Computed values

Sc₂Rh₄TlAl [P4/mmm, #123] by HSEsol -> compression modulus 185 GPa
NbC [Fm3̄m, #225], with the lattice vectors of HfC by r2SCAN meta-GGA -> compression modulus 214 GPa; vs experimental value: unstrained NbC (Fm-3m): bulk modulus = 300 GPa (room-temperature experiment of Brown et al. 1966)
fcc Ir [Fm-3m] by GFN1-xTB (tight binding) -> compression modulus 211 GPa; vs experimental value: bulk modulus = 355 GPa
Y4InS3 [I4/mmm] by HSE06 hybrid DFT -> compression modulus 79 GPa
Cu₂Te [P2₁/c, #14] by r2SCAN+D3(BJ) -> compression modulus 80 GPa
Ca2ScPd4Ge3 [P-4m2] by GGA-PBEsol -> compression modulus 99 GPa
WOs₃ [Pmmn, #59] by GGA-PBEsol -> compression modulus 401 GPa
Ca₂PtNi₃ [R3̄m, #166] by HISS -> compression modulus 107 GPa
SrVI4 [P2/m] by PET-OMat-S+D3(BJ) (machine-learned potential) -> compression modulus 16 GPa
CeLi₂Au₃ [P4/mmm, #123] by GGA-PBEsol -> compression modulus 70 GPa
NiZnCl6 [R-3] by SevenNet-0 (machine-learned potential) -> compression modulus 24 GPa
Sc4NiAu2Ga [R-3m] by MACE-MPA-0 (machine-learned potential) -> compression modulus 85 GPa